First-principles data

1. orthorhombic LaVO3: SevenNet-0 (machine-learned potential) average volume per atom 12.7 Å³/atom [experiment: volume = 12.11 Å³/atom (diffraction)]
2. GaAl5As6 (gallium aluminum arsenide) (Pmm2): PBEsol average volume per atom 22.9 Å³/atom
3. ordered Ga0.25In0.75P0.25As0.75 (Amm2): PBE average volume per atom 27.3 Å³/atom
4. Zn3SSeTe (P3m1), (0001)-plane biaxial strain: +0.75%: PET-OMat-S (machine-learned potential) average volume per atom 24.6 Å³/atom
5. NbW3Si8 (niobium tungsten silicide) (Cmmm): MACE-MPA-0 (machine-learned potential) average volume per atom 13.7 Å³/atom
6. TaNbN2 (C2/m), at 1.5 GPa: r2SCAN average volume per atom 10.8 Å³/atom
7. AgCuAl3 intermetallic (Cm), uniaxial strain ε = +1.6% along [100]: PBEsol average volume per atom 15.1 Å³/atom
8. ReO3 (rhenium oxide) (P6322): PBEsol average volume per atom 11.3 Å³/atom [experiment: ReO3 (Pm-3m): volume = 13.02 Å³/atom (diffraction)]